Computed values

## CuHgSeCl in Pbam
hybrid DFT (HSE06) results
high-frequency dielectric constant: 5.92
refractive index n: 2.43
Δn: 0.276
optical reflectivity at photon energies below E_g: 0.174
optical polarizability: 14.3 Å³ per formula unit

## LaRhTeO6 in #163
DFT (r2SCAN) results
high-frequency dielectric constant: 4.62
ionic dielectric constant: 9.11
refractive index n: 2.15
Δn: 0.255
optical reflectivity at photon energies below E_g: 0.133
optical polarizability: 16.1 Å³ per formula unit

## Sr2Ti7O16 in R-3
DFT (r2SCAN) results
high-frequency dielectric constant: 6.22
ionic dielectric constant: 91.9
refractive index n: 2.49
Δn: 0.079
optical reflectivity at photon energies below E_g: 0.183
optical polarizability: 40.7 Å³ per formula unit

## LiCaAlF6 in P-31c
DFT (r2SCAN) results
high-frequency dielectric constant: 1.99
ionic dielectric constant: 4.18
refractive index n: 1.41
Δn: 0.002
optical reflectivity at photon energies below E_g: 0.029
optical polarizability: 6.15 Å³ per formula unit
experimental value: refractive index = 1.39 (trigonal, single crystal, average index)

## Ag2PbO2 in #15
hybrid DFT (HSE06) results
high-frequency dielectric constant: 6.16
refractive index n: 2.48
Δn: 0.059
optical reflectivity at photon energies below E_g: 0.181
optical polarizability: 13.3 Å³ per formula unit

## Mg3Al2N4 in #15
hybrid DFT (HSE06) results
high-frequency dielectric constant: 4.40
refractive index n: 2.10
Δn: 0.056
optical reflectivity at photon energies below E_g: 0.125
optical polarizability: 12.3 Å³ per formula unit

## SrHf2F10 in #15
DFT (r2SCAN) results
high-frequency dielectric constant: 2.24
ionic dielectric constant: 5.63
refractive index n: 1.50
Δn: 0.013
optical reflectivity at photon energies below E_g: 0.039
optical polarizability: 13.2 Å³ per formula unit

## Sr3MgSb2O9 in #164
DFT (r2SCAN) results
remark: has imaginary modes
high-frequency dielectric constant: 3.71
refractive index n: 1.93
Δn: 0.008
optical reflectivity at photon energies below E_g: 0.100
optical polarizability: 21.6 Å³ per formula unit
wavenumber of the highest-lying longitudinal polar phonon: 807 1/cm

## PBr7 in Pnma
hybrid DFT (HSE06) results
high-frequency dielectric constant: 4.52
refractive index n: 2.13
Δn: 0.326
optical reflectivity at photon energies below E_g: 0.130
optical polarizability: 33.1 Å³ per formula unit

## Ca4RhO6 in R-3c
PBEsol+U results
high-frequency dielectric constant: 7.66
ionic dielectric constant: 11.9
refractive index n: 2.77
Δn: 0.316
optical reflectivity at photon energies below E_g: 0.220
optical polarizability: 22.4 Å³ per formula unit

## La3MoO7 in #19
hybrid DFT (HSE06) results
high-frequency dielectric constant: 4.52
refractive index n: 2.12
Δn: 0.067
optical reflectivity at photon energies below E_g: 0.130
optical polarizability: 21.2 Å³ per formula unit

## La3Ga5O12 in #230
hybrid DFT (HSE06) results
high-frequency dielectric constant: 3.77
refractive index n: 1.94
Δn: 0.000
optical reflectivity at photon energies below E_g: 0.103
optical polarizability: 29.1 Å³ per formula unit

## TlTbSe2 in #166
hybrid DFT (HSE06) results
high-frequency dielectric constant: 7.26
refractive index n: 2.69
Δn: 0.124
optical reflectivity at photon energies below E_g: 0.210
optical polarizability: 18.5 Å³ per formula unit

## ZnSiAsP in #9
hybrid DFT (HSE06) results
high-frequency dielectric constant: 9.56
refractive index n: 3.09
Δn: 0.020
optical reflectivity at photon energies below E_g: 0.261
optical polarizability: 14.2 Å³ per formula unit

## Rb3ScCl6 in Fm-3m
r²SCAN and r²SCAN+rVV10 results
remark: has imaginary modes
high-frequency dielectric constant: 2.50
refractive index n: 1.58
Δn: 0.000
optical reflectivity at photon energies below E_g: 0.051
optical polarizability: 26.3 Å³ per formula unit
wavenumber of the highest-lying longitudinal polar phonon: 363 1/cm

## thortveitite-type Cd2As2O7 in #12
DFT (r2SCAN) results
remark: has imaginary modes
high-frequency dielectric constant: 3.42
refractive index n: 1.85
Δn: 0.047
optical reflectivity at photon energies below E_g: 0.089
optical polarizability: 16.1 Å³ per formula unit
wavenumber of the highest-lying longitudinal polar phonon: 990 1/cm

## Ba4PdP2 in #122
r²SCAN and r²SCAN+rVV10 results
high-frequency dielectric constant: 11.1
ionic dielectric constant: 15.9
refractive index n: 3.33
Δn: 0.632
optical reflectivity at photon energies below E_g: 0.290
optical polarizability: 42.1 Å³ per formula unit

## OsAl2 in #139
DFT (r2SCAN) results
high-frequency dielectric constant: 15.4
ionic dielectric constant: 14.7
refractive index n: 3.92
Δn: 0.124
optical reflectivity at photon energies below E_g: 0.353
optical polarizability: 8.18 Å³ per formula unit

## Sr2Bi2O2S3 in C2/m
hybrid DFT (HSE06) results
high-frequency dielectric constant: 6.83
refractive index n: 2.61
Δn: 0.847
optical reflectivity at photon energies below E_g: 0.199
optical polarizability: 32.4 Å³ per formula unit

## Cu3TaTe2Se2 in Cmm2
r²SCAN and r²SCAN+rVV10 results
high-frequency dielectric constant: 7.83
ionic dielectric constant: 0.28
refractive index n: 2.80
Δn: 0.110
optical reflectivity at photon energies below E_g: 0.224
optical polarizability: 31.7 Å³ per formula unit

## Ba2GeS3F2 in Pnma
hybrid DFT (HSE06) results
high-frequency dielectric constant: 3.84
refractive index n: 1.96
Δn: 0.123
optical reflectivity at photon energies below E_g: 0.105
optical polarizability: 21.4 Å³ per formula unit

## GdBiO3 in #148
r²SCAN and HSE06 results
high-frequency dielectric constant: 4.71
ionic dielectric constant: 22.0
refractive index n: 2.17
Δn: 0.072
optical reflectivity at photon energies below E_g: 0.136
optical polarizability: 10.5 Å³ per formula unit

## Ca2RhNbO6 in #14
DFT (r2SCAN) results
high-frequency dielectric constant: 6.40
ionic dielectric constant: 16.1
refractive index n: 2.53
Δn: 0.064
optical reflectivity at photon energies below E_g: 0.188
optical polarizability: 18.0 Å³ per formula unit

## SrSc2(SeO3)4 in P-1
hybrid DFT (HSE06) results
high-frequency dielectric constant: 3.19
refractive index n: 1.79
Δn: 0.129
optical reflectivity at photon energies below E_g: 0.080
optical polarizability: 29.1 Å³ per formula unit

## La2Ti2O5S2 in I4/mmm
DFT (r2SCAN) results
remark: has imaginary modes
high-frequency dielectric constant: 6.22
refractive index n: 2.49
Δn: 0.019
optical reflectivity at photon energies below E_g: 0.183
optical polarizability: 27.0 Å³ per formula unit
wavenumber of the highest-lying longitudinal polar phonon: 1025 1/cm

## Sr3TeSe2 in #164
r²SCAN and r²SCAN+rVV10 results
high-frequency dielectric constant: 4.99
ionic dielectric constant: 5.33
refractive index n: 2.23
Δn: 0.009
optical reflectivity at photon energies below E_g: 0.145
optical polarizability: 26.6 Å³ per formula unit

## fluorite-type CoF2
hybrid DFT (HSE06) results
high-frequency dielectric constant: 2.62
refractive index n: 1.62
Δn: 0.000
optical reflectivity at photon energies below E_g: 0.056
optical polarizability: 2.59 Å³ per formula unit
experimental value: CoF2 (P42/mnm): refractive index = 1.52 (at 589 nm, in the basal plane); CoF2 (rutile, P42/mnm): electronic permittivity = 2.25 (single crystal, in the basal plane, 300 K, infrared reflectivity)

## MgCdTe2 in #160
hybrid DFT (HSE06) results
high-frequency dielectric constant: 5.91
refractive index n: 2.43
Δn: 0.016
optical reflectivity at photon energies below E_g: 0.174
optical polarizability: 20.1 Å³ per formula unit

## Y3AsS6 in #36
DFT (r2SCAN) results
remark: has imaginary modes
high-frequency dielectric constant: 6.60
ionic dielectric constant: 7.79
refractive index n: 2.57
Δn: 0.126
optical reflectivity at photon energies below E_g: 0.193
optical polarizability: 37.1 Å³ per formula unit

## PtP2O6 in Pmna
hybrid DFT (HSE06) results
high-frequency dielectric constant: 2.87
refractive index n: 1.69
Δn: 0.164
optical reflectivity at photon energies below E_g: 0.066
optical polarizability: 11.2 Å³ per formula unit

## Bi2ZnS4 in C2/m
DFT (r2SCAN) results
remark: has imaginary modes
high-frequency dielectric constant: 9.92
refractive index n: 3.15
Δn: 0.500
optical reflectivity at photon energies below E_g: 0.268
optical polarizability: 29.8 Å³ per formula unit
wavenumber of the highest-lying longitudinal polar phonon: 343 1/cm

## BaSr2ZnO4 in #63
hybrid DFT (HSE06) results
high-frequency dielectric constant: 3.57
refractive index n: 1.89
Δn: 0.047
optical reflectivity at photon energies below E_g: 0.095
optical polarizability: 14.7 Å³ per formula unit